- MnB2O4 [Pbcn]: r2SCAN+U V/N 10.2 Å³ per atom
- ZrCoAl5 [P4/mmm]: r2SCAN meta-GGA V/N 15.9 Å³ per atom
- MoCu2O4 [I4_1/amd]: r2SCAN meta-GGA V/N 77.5 Å³ per atom
- Rb3NbS4 [I-43m]: r2SCAN+rVV10 V/N 31.6 Å³ per atom
- IrOsLuB2 [C2/c]: r2SCAN meta-GGA V/N 14.3 Å³ per atom
- LiFeO2 (lithium iron dioxide) [Immm]: r2SCAN+U V/N 13.4 Å³ per atom
- γ-lithium orthothiophosphate: DFT (PBE) V/N 20.0 Å³ per atom
- foordite (tin niobate): r2SCAN+rVV10 V/N 12.8 Å³ per atom; vs experimental value: volume 12.87 Å³/atom (diffraction)
- GaMnAg2O4 [C2/m]: r2SCAN meta-GGA V/N 12.1 Å³ per atom
- As (arsenic) [P2/m]: r2SCAN meta-GGA V/N 26.4 Å³ per atom; vs experimental value: As (R-3m): volume 21.30 Å³/atom (4 K, diffraction)
- ZnLi2O2 [Cc]: r2SCAN meta-GGA V/N 9.3 Å³ per atom
- Gd2GeWO8 [I-4]: r2SCAN meta-GGA V/N 12.3 Å³ per atom